{"formula": "Pd12SnBi3", "sg": "P4/mmm", "case": "(114) surface", "xc": "RPBE", "remark": "on (114), next to Pd", "barrier to splitting gaseous CH4 in RPBE [eV]": 1.49, "transition-state energy for splitting CH4 in RPBE [eV]": 1.49, "energy of CH4's fragments side by side in RPBE [eV]": 1.17}
{"formula": "Ca4ZnFe3Si8O24", "sg": "#3", "xc": "r²SCAN+U", "calculated band gap [eV]": 3.0}
{"formula": "LiGeSbTe3", "sg": "#156", "xc": "r²SCAN+rVV10", "density [g/cm³]": 5.85, "energy above competing phases [meV/atom]": 34, "cohesive energy [eV/atom]": 3.00}
{"formula": "Ba2MgCl6", "sg": "#14", "xc": "r²SCAN+rVV10", "formation energy [eV/atom]": -2.8}
{"formula": "WC-type zirconium monotelluride", "xc": "r2SCAN meta-GGA", "volume [Å³/atom]": 24, "experimental value": "volume 23.63 Å³/atom (diffraction)"}
{"formula": "Pb23SnO24(0 1 0)", "sg": "#38", "xc": "r²SCAN+rVV10", "surface energy [J/m2]": 0.7}
{"formula": "YPaRh2", "sg": "P21/m", "xc": "r2SCAN meta-GGA", "density [g/cm³]": 10.20, "energy above competing phases [meV/atom]": -25, "cohesive energy [eV/atom]": 6.26, "states at Fermi level [per eV per atom]": 0.62}
{"formula": "Y3MgAl2", "sg": "#164", "xc": "r2SCAN meta-GGA", "density [g/cm³]": 3.90, "energy above competing phases [meV/atom]": 9, "cohesive energy [eV/atom]": 3.91, "states at Fermi level [per eV per atom]": 0.49}
{"formula": "RbY2CuS4", "sg": "#63", "xc": "r²SCAN+rVV10, without spin-orbit coupling, at 300 K", "density-of-states mass of the electrons [mₑ]": 0.90, "density-of-states mass of the holes [mₑ]": 1.28}
{"formula": "auric bromide", "sg": "#14", "case": "point defect V_Br^×, Br-rich", "xc": "r²SCAN+rVV10", "formation energy [eV]": 1.1}
{"formula": "Sc6CoRu5", "sg": "#71", "xc": "r2SCAN meta-GGA", "formation energy [eV/atom]": -0.5}
{"formula": "Ba3SnO5", "sg": "#140", "xc": "HSE06 hybrid DFT", "calculated band gap [eV]": 2.9}
{"formula": "RhSbAs", "sg": "#14", "xc": "r²SCAN+rVV10", "net magnetic moment [μB/atom]": 0.0}
{"formula": "Ti4MoCo", "sg": "#156", "xc": "r2SCAN meta-GGA", "density [g/cm³]": 6.24, "energy above competing phases [meV/atom]": 80, "cohesive energy [eV/atom]": 4.95, "states at Fermi level [per eV per atom]": 0.93}
{"formula": "TbMn6Ge6(10-11)", "sg": "#191", "xc": "RPBE", "work function [eV]": 4.4}
{"formula": "thenardite-type cadmium orthosilicate", "xc": "r²SCAN+rVV10", "density [g/cm³]": 6.08, "energy above competing phases [meV/atom]": -16, "cohesive energy [eV/atom]": 4.79}
{"formula": "Hf2AlSi", "sg": "Amm2", "xc": "r2SCAN meta-GGA", "shear modulus [GPa]": 80, "Young's modulus [GPa]": 202}
{"formula": "BaCu3Al2", "sg": "Cmmm", "xc": "r2SCAN meta-GGA", "shear modulus [GPa]": 31, "Young's modulus [GPa]": 81}
{"formula": "rock-salt MgSe", "sg": "Fm-3m", "xc": "the Wannier-Mott model (on r²SCAN's masses and permittivity)", "remark": "by the Wannier-Mott model", "calculated binding energy of the exciton that the optical gap counts [eV]": 0.05}
{"formula": "Ni5Al3(0 0 1)", "sg": "#65", "case": "no spin", "xc": "r2SCAN meta-GGA", "surface energy [J/m2]": 2.3}
{"formula": "HfTi2N", "sg": "#12", "xc": "r2SCAN meta-GGA", "volume [Å³/atom]": 15}
{"formula": "AgSbS", "sg": "#62", "xc": "r2SCAN meta-GGA", "formation energy [eV/atom]": -0.1}
{"formula": "Ba2NF", "sg": "R-3m", "xc": "HSE06 hybrid DFT", "calculated band gap [eV]": 1.9}
{"formula": "ScHf3S6", "sg": "#12", "xc": "r²SCAN+rVV10", "shear modulus [GPa]": 54, "Young's modulus [GPa]": 132}